First-principles data

wurtz-stannite GaCd2AgS4 was studied in HSE06 hybrid DFT, where its calculated least direct gap equals 2.22 eV and its calculated band gap with spin-orbit coupling equals 2.21 eV. When it is measured, the band gap is 2.15 eV (300 K) and the optical gap is 2.15 eV (orthorhombic, 300 K).